Simulation summary

r²SCAN predicts that CoGa<sub>3</sub>Mg<sub>2</sub> [Cmcm, #63] (remark: the magnetic order is undecided) has a maximum local magnetic moment of 0.77 Bohr magnetons, a magnetisation μ<sub>0M</sub> of 0.00 T, a magnitude of the spin polarisation P at the Fermi energy of 0.00 % and an E(lowest non-FM order) − E(FM) of -3 meV per magnetic atom. r²SCAN gives Al<sub>2</sub>OSc<sub>4</sub> [I4/mmm, #139] a net spin moment of 0.0 μ_B/atom. RPBE predicts that AuLa<sub>2</sub>Rh<sub>2</sub>(111) surface [Cmmm, #65] (remark: on (111), next to La and Rh) has a dissociative adsorption barrier of gas-phase N<sub>2</sub> (RPBE) of 1.89 eV, a RPBE energy of the N<sub>2</sub> dissociation transition state relative to the gas-phase molecule and clean surface of 1.885 eV and a dissociative chemisorption energy of N<sub>2</sub> with fragments on neighbouring sites at the RPBE level of 0.60 eV. r²SCAN gives PbPd<sub>9</sub>Ti<sub>2</sub> [P4/mmm, #123] a shear elastic modulus of 74 GPa and a Young's modulus of 194 GPa. r²SCAN gives the (101) surface of BaZn12 [I4/mmm] a r²SCAN adsorption energy E<sub>ads</sub> of molecularly adsorbed H<sub>2</sub>O of -0.66 eV. r2SCAN+rVV10 gives Ag4CdGe2S7 [Cc] an E<sub>form</sub> of -0.4 eV per atom. r²SCAN predicts that Ge<sub>3</sub>IrSr(112) surface [I4mm, #107] has a specific surface energy of 1.0 J/m2. r2SCAN+rVV10 gives CuIn<sub>2</sub>Y [Cmcm, #63] an average surface energy γ<sub>avg</sub> of the Wulff particle of 1.142 J/m2, a percentage of total facet area from the dominant form in the equilibrium morphology of 23 %, a Wulff shape flatness of 1.09, a particle elongation (Gibbs–Wulff construction) of 1.1, an equilibrium morphology sphericity of 0.95 and a ΔE<sub>f</sub> (5 nm particle) of -0.262 eV per atom. the study of doping limits (r2SCAN+rVV10, against HSE06's band edges) predicts that AlAsO<sub>3</sub> (aluminum arsenite) [R-3, #148] has an n-type Fermi-level limit below E<sub>C</sub> of 1.45 eV, a p-type pinning energy relative to the VBM of 0.50 eV and a lower of the n-type and p-type doping limits of 0.50 eV. r²SCAN predicts that Cr3AlB4 [Pmmm] has a bulk modulus of 223 GPa. HSE predicts that CaO<sub>6</sub>Sr<sub>2</sub>Te [P2<sub>1</sub>/c, #14] has a theoretical minimum direct band gap of 5.57 eV, a theoretical E<sub>gap</sub> with SO coupling of 5.47 eV, a crystal density of 5.24 g/cm³ and an energy above the convex hull of competing phases of -32 meV atom⁻¹. Experimentally, it has a band gap of 3.75 eV (monoclinic double perovskite, ceramic, UV-vis diffuse reflectance). r²SCAN gives the (02-21) surface of Hg [R-3m] a WF of 4.3 eV. As measured, Hg (solid, R-3m) has a work function of 4.43 eV (polycrystal, 173 K).